Simulation summary

Crystal & Space group & Case & Method & Remark & Bulk modulus B [GPa] & experiment \\
\hline
molybdenum niobium vanadium carbide (MoNbV2C3) & R3m, no. 160 & - & MACE-MPA-0 (machine-learned potential) & - & 289 & - \\
intermetallic Co5Cu2Al7 & Cmmm, no. 65 & - & PET-OMat-S (machine-learned potential) & - & 154 & - \\
Sn3PtS7Te & R3m, no. 160 & - & MACE-MPA-0 (machine-learned potential) & - & 38 & - \\
Ti10Mn8FeNi & I4/mmm & - & MACE-MPA-0 (machine-learned potential) & - & 165 & - \\
BaLuTe2H & P4/mmm, no. 123 & - & HSE & doubtful: the differences between the cells may be largely numerical noise or rounding & 45 & - \\
TaWCr2C4 & C2/m & - & PET-OMat-S (machine-learned potential) & - & 243 & - \\
Sr4MgO5 & I4/m & - & MACE-MPA-0 (machine-learned potential) & - & 86 & - \\
intermetallic BaYPt4 & F-43m, no. 216 & - & MACE-MPA-0 (machine-learned potential) & - & 122 & - \\
In3GaP3Sb & Cm, no. 8 & - & PET-OMAD-S (machine-learned potential) & - & 59 & - \\
lanthanum lutetium aluminum oxide (LaLuAl2O6) & P4/mmm, no. 123 & - & SevenNet-0 (machine-learned potential) & - & 198 & - \\
La2Ti2O5Se2 & I4/mmm, no. 139 & - & MACE-MPA-0+D3(BJ) (machine-learned potential) & - & 118 & - \\
titanium tantalum vanadium carbide (TiTa2VC4) & R3m, no. 160 & - & PET-OMAD-S (machine-learned potential) & - & 285 & - \\
molybdenum vanadium carbide (MoV2C) & Cmcm, no. 63 & - & MACE-MPA-0 (machine-learned potential) & - & 251 & - \\
AgAl2S4 & P-42m & - & HSE & - & 42 & - \\
lithium mercury indium sulfide (LiHg2InS4) & Pmn2_1, no. 31 & - & MACE-MPA-0+D3(BJ) (machine-learned potential) & - & 47 & - \\
tin phosphide (Sn4P5) & C2/m, no. 12 & - & SevenNet-l3i5 (machine-learned potential) & doubtful: it relaxed to a cell whose proportions differ from the given one's by over 8% & 47 & - \\
Pb2Pt2SSe3 & P4mm & - & GGA-PBEsol & - & 69 & - \\
mercury sulfide & R3m, no. 160 & - & PET-OMat-S (machine-learned potential) & - & 49 & HgS (cinnabar, P3121): bulk modulus = 19.4 GPa (powder, compressibility data) \\
Li2V2Se3S & P3m1, no. 156 & - & PET-OMAD-S (machine-learned potential) & - & 75 & - \\
intermetallic Mo7Ru & Im-3m, no. 229 & with the lattice vectors of V7Ru & HISS & - & 559 & - \\
intermetallic CoCu3Al4 & P4/mmm, no. 123 & - & MACE-MPA-0 (machine-learned potential) & - & 136 & - \\
NiAs-type NbS & P63/mmc & - & vdW-DF2 & - & 139 & - \\
tantalum niobium sulfide (TaNbS8) & P422, no. 89 & - & PET-OMat-S (machine-learned potential) & - & 63 & - \\
intermetallic Fe3Co4Ni5 & P4/mmm, no. 123 & - & MACE-MPA-0 (machine-learned potential) & - & 185 & - \\